First-principles data

When tetragonal VNiPt2 (space group #139) is calculated with r²SCAN, the average volume per atom is 14 Å³ per atom.

When orthorhombic Fe2TiO5 (space group #63) is calculated with r2SCAN+U, the average volume per atom is 11 Å³ per atom. As measured, it has a volume of 11.32 Å³/atom (diffraction).

When rhombohedral Co3Rh4Pt (space group #166) is calculated with r²SCAN, the average volume per atom is 13 Å³ per atom.

When monoclinic InGaSb4 (space group #8) (without spin polarization) is calculated with r2SCAN+rVV10, the average volume per atom is 31 Å³ per atom.

When monoclinic BaCaSn2Sb4 (space group #8) is calculated with r²SCAN, the average volume per atom is 34 Å³ per atom.

When Y3Ga8 (space group C2/m) (no spin) is calculated with r²SCAN, the average volume per atom is 20 Å³ per atom.

We ran r²SCAN on ZnGa2TiO6 (space group Cm) and found that its average volume per atom is 10 Å³ per atom.

When tetragonal WFe5Si2 (space group #115) is calculated with r²SCAN, the average volume per atom is 12 Å³ per atom.

When Pt3Zn5Sn2 (space group P63/mmc) is calculated with r²SCAN, the average volume per atom is 17 Å³ per atom.

When monoclinic TiPtCu2 (space group #11) is calculated with r²SCAN, the average volume per atom is 14 Å³ per atom.

When monoclinic AgSi2As3 (space group #9) (without spin polarization) is calculated with r2SCAN+rVV10, the average volume per atom is 22 Å³ per atom.

When cubic LaBi (space group #225) is calculated with r²SCAN, the average volume per atom is 37 Å³ per atom.

We ran r2SCAN+U on monoclinic BaNi2TiO6 (space group #8) and found that its average volume per atom is 12 Å³ per atom.

When Ca3Y2Sb4 (space group R3) is calculated with r²SCAN, the average volume per atom is 30 Å³ per atom.

We ran r2SCAN+U on SrCuCrF6 (space group P-31c) and found that its average volume per atom is 14 Å³ per atom.

When rhombohedral CaZrO3 (space group #161) is calculated with r²SCAN, the average volume per atom is 13 Å³ per atom. Experiment gives CaZrO3 (Pm-3m) a volume of 12.99 Å³/atom (diffraction).

We ran r2SCAN+rVV10 on rhombohedral CoTa2S6 (space group #166) and found that its average volume per atom is 19 Å³ per atom.

We ran HSE06 on tetragonal ZrTa2O6 (space group #136) and found that its average volume per atom is 12 Å³ per atom.

When monoclinic Y2ZrGeTe6 (space group #8) is calculated with r2SCAN+rVV10, the average volume per atom is 33 Å³ per atom.

We ran r²SCAN on BiNbO4 (space group Cc) and found that its average volume per atom is 19 Å³ per atom. In the lab, BiNbO4 (P-1) shows a volume of 13.55 Å³/atom (diffraction).

We ran r²SCAN on cubic AgSbO3 (space group #227) and found that its average volume per atom is 14 Å³ per atom. In the lab, AgSbO3 (Fd-3m) shows a volume of 13.44 Å³/atom (298 K, diffraction).

When hexagonal MgBe4C2HF (space group #186) is calculated with r²SCAN, the average volume per atom is 8 Å³ per atom.

We ran r²SCAN on orthorhombic Ca3Ag4Si3 (space group #63) and found that its average volume per atom is 22 Å³ per atom.

When monoclinic CuGa3O6 (space group #11) is calculated with r²SCAN, the average volume per atom is 10 Å³ per atom.

When MgSi5 (space group Cmcm) is calculated with r²SCAN, the average volume per atom is 20 Å³ per atom.

We ran r2SCAN+U on triclinic LaCu3AlReTc2O12 (space group #2) and found that its average volume per atom is 10 Å³ per atom.

We ran r²SCAN on tetragonal HfWRu (space group #139) and found that its average volume per atom is 17 Å³ per atom.

We ran r2SCANh on monoclinic LiGaGeSiN4 (space group #7) and found that its average volume per atom is 10 Å³ per atom.

When Ge3N4 (space group Cmmm) is calculated with r²SCAN, the average volume per atom is 10 Å³ per atom.

We ran HSE06 on Cu2Ge3O8 (space group C2/m) and found that its average volume per atom is 10 Å³ per atom.

We ran r²SCAN on monoclinic Mg2InO4 (space group #11) and found that its average volume per atom is 12 Å³ per atom.

We ran r²SCAN on tetragonal CdZn4O5 (space group #82) and found that its average volume per atom is 13 Å³ per atom.